Simulation summary

| compound | space group | case | functional | remark | ionization potential [eV] | expt. |
|---|---|---|---|---|---|---|
| GaAlAs2 | Cm | (010) surface, 8.0 Å film | PBEsol | - | 5.39 | - |
| AlGaInAs3 | No. 156 | (11-20) slab, 4.1 Å film | LDA | - | 5.53 | - |
| GeSb2SeTe3 | No. 160 | 2D slab, 2 layers | r²SCAN+rVV10 | doubtful | 5.22 | - |
| ZnMgO2 | No. 160 | (11-20) slab, 8.1 Å film | HSE06@PBE | - | 6.99 | - |
| Cr2I5Cl | - | sheet | PBE | doubtful | 5.94 | - |
| Li4AuCuSb2 | R3m | (11-20) surface, 11.3 Å film | optB88-vdW | - | 3.82 | - |
| AlTlBr4 | No. 12 | 2D slab, 1 layer | vdW-DF-cx | - | 6.30 | - |
| Hg5Se4Te | No. 119 | (100) slab, 6.6 Å film | HSE06 | - | 5.60 | - |
| InSbSe3 | No. 160 | 2D slab, 2 layers | LDA | doubtful | 4.96 | - |
| tetragonal calcium dicarbide | - | (110) slab, 13.5 Å film | HSE06@PBE | - | 5.81 | - |
| Mg3ZnS4 | P4/mmm | (110) surface, 7.6 Å film | LDA | - | 5.35 | - |
| Sn2GeSe6 | No. 12 | 2D slab, 2 layers | PBE+D3 | - | 5.75 | - |
| Pb3SSe2 | No. 71 | (001) slab, 19.2 Å film | revTPSS | - | 4.49 | - |
| Ge5Si | No. 156 | (11-20) slab, 8.1 Å film, hydrogen-capped | HSE06 | - | 4.94 | - |
| IrTiBr6 | No. 5 | 2D slab, 1 layer | r²SCAN+rVV10 | - | 5.39 | - |
| SnGeSi4 | No. 44 | (010) slab, 8.1 Å film, hydrogen-capped | HSE06 | - | 4.90 | - |
| hafnium zirconate | No. 88 | (110) slab, 7.2 Å film | LDA | - | 6.24 | - |
| tin(IV) oxide | No. 152 | (0001) slab, 10.4 Å film | HSE06@PBE | - | 8.72 | SnO2 (P42/mnm): ionisation energy = 8.6 eV |
| CuCaP | No. 194 | (11-20) slab, 8.1 Å film | PBEsol | - | 3.73 | - |
| GaIn2P3 | No. 156 | (11-20) slab, 10.1 Å film | optB88-vdW | - | 5.23 | - |
| chalcopyrite silver aluminium diselenide | - | (110) slab, 10.7 Å film | PBE | - | 5.77 | - |
| AlIn3As4 | No. 8 | (010) slab, 8.4 Å film | LDA | - | 5.22 | - |
| GaScN2 | No. 156 | (11-20) slab, 10.1 Å film | optB86b-vdW | - | 4.51 | - |
| ZnCd2S2Se | No. 44 | (010) slab, 12.2 Å film | PBE | - | 5.70 | - |
| Hg3Cd2Se2Te3 | No. 44 | (100) slab, 4.5 Å film | PBE | - | 5.09 | - |
| chalcostibite copper antimony disulphide | - | (010) slab, 3.8 Å film | PBE | - | 4.92 | CuSbS2 (Pnma): ionisation energy = 4.98 eV (thermally treated, after in vacuo surface cleaning, residual Na and oxide, XPS) |
| SnGeBi4Te8 | No. 12 | 2D slab, 1 layer | LDA | - | 5.19 | - |
| rhombohedral tungsten(IV) sulfide | - | 2D slab, 1 layer | LDA | - | 5.93 | WS2 (R3m): ionisation energy = 5.74 eV (film, 1 layer) |
| Fe2SbAsS2 | No. 7 | (010) slab, 17.4 Å film | LDA | doubtful | 4.92 | - |
| trimagnesium diphosphide | No. 224 | (111) slab, 10.4 Å film | r2SCAN | - | 4.29 | - |
| Ge7Si | No. 12 | (110) slab, 13.0 Å film, hydrogen-capped | PBE | - | 3.97 | - |
| ZnCdSe2 | No. 156 | (11-20) slab, 8.4 Å film | LDA | - | 5.87 | - |